GW (G0W0@LDA) predicts that 1T-hafnium diselenide [P$\bar{3}$m1] ((0001) in-plane biaxial strain of +1.5%) has a calculated min. direct gap of 1.888 eV. Measurements on unstrained HfSe2 (1T, P-3m1) find a smallest direct gap of 2.02 eV (reflectivity).
DFT (PBEsol) predicts that ordered Ge$_{0.25}$Si$_{0.75}$C [P3m1] has a calculated min. direct gap of 3.177 eV.
PBE0 predicts that wurtzite CdTe [P63mc] (+1% biaxial strain in the (11-20) plane) has a calculated min. direct gap of 2.042 eV. Experiment gives CdTe (P63mc) a band gap of 1.47 eV (film, UV-Vis absorption).
DFT (PBEsol) gives Ga2Al2PAs3 [Cm] (+2% uniaxial strain along [100], other dimensions held) a calculated min. direct gap of 0.896 eV.